Calculated properties

DFT (PBEsol) predicts that ScIn2N3 in P-3m1 has an elastic stiffness coefficient c$_{13}$ of 100.1 GPa, an elastic stiffness coefficient c$_{33}$ of 354.3 GPa, an elastic stiffness coefficient c$_{44}$ of 92.18 GPa, a Voigt-Reuss-Hill Poisson ratio ν$_{VRH}$ of 0.257, a longitudinal sound speed in the polycrystalline material of 6.817 km/s and a v$_{t}$ (polycrystal) of 3.897 km/s.
DFT-LDA gives Ti$_{3}$InGa$_{2}$ in P4/mmm a N(E) within ~0.2 eV of E$_{F}$ of 0.723 states/eV per atom.
r2SCAN meta-GGA gives K$_{3}$NaMoWO$_{8}$ in P3m1 (+1% uniaxial strain along [11-20]) a lowest ω$_{opt}$(Γ) (< 0 if imaginary) of 13.05 1/cm.
PET-MAD-S 1.6 (machine-learned potential) predicts that Cs$_{6}$Te$_{2}$SeS in P3 (on the lattice of Fr6Te2SeS) (remark: without LO-TO splitting) has a highest optical phonon frequency at Γ of 382 1/cm.
HSE06 hybrid DFT gives Tl$_{2}$Ga$_{3}$P$_{3}$S$_{3}$ in Pm a ΔE$_{f}$ of -0.35 eV per atom.
PBEsol+U predicts that α-cristobalite silica in P4$_{1}$2$_{1}$2 has a volume per atom of 14.7 Å³/atom. As measured, it has a volume of 14.11 Å³/atom (10 K, diffraction).
DFT-LDA predicts that Y$_{4}$In$_{3}$GaSe$_{2}$ in Pm (+2.4% uniaxial strain along [010]) has a N(E) within ~0.2 eV of E$_{F}$ of 0.242 states/eV per atom.
HSE06 hybrid DFT gives MgZn3S4 in Amm2 a calculated direct gap E$_{g}$,dir of 3.599 eV. In experiments on Zn0.75Mg0.25S (alloy, P63mc), the band gap is 3.95 eV (film, 300 K, optical transmission).
rVV10 predicts that SnPt$_{3}$S$_{8}$ in C2/m has a volume per atom of 20.3 Å³/atom.
DFT-LDA gives Na$_{3}$TeF in Pm-3m a static dielectric constant ε$_{0}$ of 9.8.
r2SCAN meta-GGA gives CaIn2O4 in Fd-3m (-3.6% biaxial strain in the (001) plane, other dimensions held) (remark: without LO-TO splitting) a highest optical phonon frequency at Γ of 655 1/cm.
HSE06 hybrid DFT predicts that NbAu$_{4}$ in I4/m (-1.6% uniaxial strain along [001]) (remark: without LO-TO splitting) has a highest optical phonon frequency at Γ of 164 1/cm.
HSE06 hybrid DFT predicts that Cs$_{2}$Al$_{2}$As$_{2}$S in C2/m (at 4 GPa) has a calculated direct gap E$_{g}$,dir of 2.444 eV.
DFT (PBEsol) gives ScAuO2 in R-3m (+2% biaxial strain in the (0001) plane) an E$_{strain}$ of 6.638 meV atom⁻¹ and a mean in-plane stress σ$_{∥}$ (positive = tensile) of 3.982 GPa.
r2SCAN meta-GGA gives Ru2CuAl3 in Amm2 a volume per atom of 13.5 Å³/atom.
DFT (PBEsol) predicts that BaCu4As2 in Cmmm (at 10 GPa) has a volume per atom of 15.9 Å³/atom. Experiment gives BaCu4As2 (R-3m) at ambient pressure a volume of 18.09 Å³/atom (diffraction).
PET-OMAD-S (machine-learned potential) predicts that Ti$_{2}$Se in P6$_{3}$/mmc has a volume per atom of 16.9 Å³/atom. In the lab, Ti2Se (Pnnm) shows a volume of 16.46 Å³/atom (diffraction).
PBEsol+SOC predicts that FePt2Hg in P4/mmm (on the lattice of FePt2Zn) has a N(E) within ~0.2 eV of E$_{F}$ of 0.576 states/eV per atom, a maximum local spin moment of 2.810 Bohr magnetons and a largest magnitude of the atomic orbital moment μ$_{L}$ of 0.051 Bohr magnetons.
BEEF-vdW gives Nb$_{3}$WS$_{8}$ in R-3m an elastic stiffness coefficient c$_{33}$ of 23.89 GPa, an elastic stiffness coefficient c$_{44}$ of 2.85 GPa, a highest Γ-point phonon frequency of the simulation cell of 393.7 1/cm and a Voigt-Reuss-Hill Poisson ratio ν$_{VRH}$ of 0.249.
B3LYP predicts that Al$_{2}$BP$_{2}$As in P3m1 (+0.5% biaxial strain in the (0001) plane) has a calculated direct gap E$_{g}$,dir of 2.555 eV.
DFT (PBEsol) gives CuMn$_{2}$InS$_{4}$ in I-42m (on the lattice of CuMn2InSe4) a maximum local spin moment of 4.182 Bohr magnetons.
r2SCAN meta-GGA predicts that LaTiPt$_{2}$Zn in I-4m2 (+2.25% biaxial strain in the (100) plane, other dimensions held) has a N(E) within ~0.2 eV of E$_{F}$ of 1.042 states/eV per atom, an E$_{strain}$ of 15.22 meV atom⁻¹ and a mean in-plane stress σ$_{∥}$ (positive = tensile) of 5.210 GPa.
revTPSS gives MgLaAu2Zn2 in P-3m1 a N(E) within ~0.2 eV of E$_{F}$ of 0.566 states/eV per atom.
DFT-LDA predicts that SiGe in P-6m2 has an energy relative to zinc blende of 6.84 meV atom⁻¹.
HSE06 hybrid DFT gives CaCuTeF in P4/nmm (+1.5% biaxial strain in the (001) plane) a (001) out-of-plane strain of -1.636 %.
DFT (PBEsol) predicts that MgZn$_{3}$Se$_{2}$Te$_{2}$ in P3m1 (at 2 GPa) (remark: without LO-TO splitting) has a highest optical phonon frequency at Γ of 321 1/cm.
DFT (PBEsol) gives Ir$_{3}$In$_{2}$Al in P4/mmm (+2.4% biaxial strain in the (001) plane) a lowest ω$_{opt}$(Γ) (< 0 if imaginary) of 63.10 1/cm.
DFT (PBEsol) predicts that HfV$_{2}$N$_{3}$ in P-6m2 has a phonon-induced electrical resistivity parallel to the basal plane at room temperature of 22.45 micro-ohm cm, an e-ph resistivity at room temperature (I ∥ c) of 154.4 micro-ohm cm, an electron-phonon coupling constant λ of 0.244 and an electron MFP at room temperature of 6.711 nm.
r2SCAN meta-GGA predicts that Be$_{2}$SnPbPAs$_{3}$ in P1 has an E$_{mix}$ (ref. Be$_{2}$Sn$_{2}$PAs$_{3}$ and Be$_{2}$Pb$_{2}$PAs$_{3}$, both C2) of 1.474 meV atom⁻¹.
HSE06 hybrid DFT predicts that Mg2SeTe in P3m1 (at 4.5 GPa) has a calculated band gap of 2.86 eV.
DFT (PBEsol) gives Hf2MoN3 in Immm a lowest ω$_{opt}$(Γ) (< 0 if imaginary) of -64.32 1/cm.
r2SCAN meta-GGA gives BaMgCu$_{2}$ in R-3m (on the lattice of BaMgAu2) an average nearest-neighbor distance of 2.838 Å and an average Cu-site bond length (10 nearest neighbors) of 3.079 Å.